formula; symmetry; system; functional; remark; result; measured
Cs2Se3; Cmc2_1; -; r2SCAN; -; bulk modulus 12 GPa; -
HgBrI; P-4m2; -; PBE+D3(BJ); -; electron effective mass m* 0.19 mₑ; -
SiP (silicon phosphide); -; free-standing 2D crystal, biaxially strained in plane by -2%; r2SCAN; -; valence band maximum below the vacuum level 5.99 eV; -
L21 Rh2CuSn; -; -; PBEsol; -; volume 14.5 A^3/atom; volume 14.51 Å³/atom (diffraction)
Ba2TiTaO6; P4/mmm; -; SevenNet-0 (machine-learned potential); without LO-TO splitting; highest optical phonon frequency at Γ 472 cm⁻¹; -
YIn3N4; Pm-3m; -; PBEsol; -; calculated VBM–CBM gap 0.00 eV; -
InVSe4; Pmn2_1; under biaxial strain of +1.6% in the (001) plane, other dimensions fixed; PBE+D3(BJ); doubtful: the average over energy may be far from the value at the Fermi level itself, and can even change the other way; density of states within about 0.4 eV of the Fermi energy 0.593 states/eV per atom; -
Ga3Al2Sb5; R3m; under an applied pressure of 1.5 GPa; PBE; -; ΔV/V_0 -2.965 %; -
ZrCrMnOs; I-4m2; -; PBE; -; formation energy from the elements 0.06 eV per atom; -
CaGa2P2; P63/mmc; +0.8% biaxial strain in the (0001) plane; CHGNet 0.3.0 (machine-learned potential); without LO-TO splitting; highest optical phonon frequency at Γ 200 cm⁻¹; -
W3MoS8; P-6m2; +1.2% uniaxial strain along [0001]; PBE+D3(BJ); -; volume 17.6 A^3/atom; -
CuAl5; Pmmn; under an applied pressure of 4.5 GPa; PBEsol; -; density of states within about 0.4 eV of the Fermi energy 0.384 states/eV per atom; -
HfZrO4 (HZO); P2_1/m; ε_biax = +2% in the (001) plane; PBEsol; -; "longest center-to-vertex distance in the Hf coordination polyhedron 2.070 Å; strain component in the direction normal to (001) -1.519 %"; -
Pt3Cu3Al2; R-3m; -; EAM (force field); without LO-TO splitting; highest optical phonon frequency at Γ 299 cm⁻¹; -
RuRh; C2/m; -; PBE; -; "lattice parameter a 8.956 Å; lattice parameter b 2.692 Å; cell parameter along the c axis 4.683 Å; ρ 12.18 g cm⁻³; nearest-neighbor distance averaged over all atoms 2.675 Å; β angle of the conventional unit cell 99.84 deg"; -
MnCoAgSn; F-43m; -0.8% [111] uniaxial strain; LDA; -; volume 14.5 A^3/atom; -
In2CrF5; Cmcm; -; PBE+U; -; net magnetic moment μ 0.00 μB/atom; -
Si11C; Pm; +0.5% biaxial strain in the (001) plane; MACE-MPA-0 (machine-learned potential); -; "E(ε) − E(0) 0.530 meV per atom; average in-plane normal stress (+ tensile, − compressive) 0.888 GPa"; -
Ga2AlP2Sb; P3m1; on the lattice of Ga2AlAs2Sb; PET-OMat-S (machine-learned potential); -; "G_VRH 33.99 GPa; Hill Young's modulus E_H 80.26 GPa; second-order elastic constant C11 88.36 GPa; second-order elastic constant C12 18.69 GPa; second-order elastic constant C13 15.42 GPa; second-order elastic constant C33 101.5 GPa"; -
EuPd2Ge; Pnma; -; PBE+U; -; "lattice parameter a 7.756 Å; lattice parameter b 7.098 Å; cell parameter along the c axis 5.834 Å"; -
SbGaSe2Te; Cm; ε_biax = -1% in the (100) plane; PBE+D3; -; density of states within about 0.2 eV of the Fermi energy 0.193 states/eV per atom; -
Na3PAs2Br2; Fmm2; -; GW (G0W0@PBE); -; calculated E_g^dir 2.145 eV; -
SnGe; R3m; ε_biax = +3% in the (0001) plane; GFN1-xTB (tight binding); -; volume 29.8 A^3/atom; -
ε-ZrH2; I4/mmm; -; LDA; -; volume 8.8 A^3/atom; volume 9.13 Å³/atom (diffraction)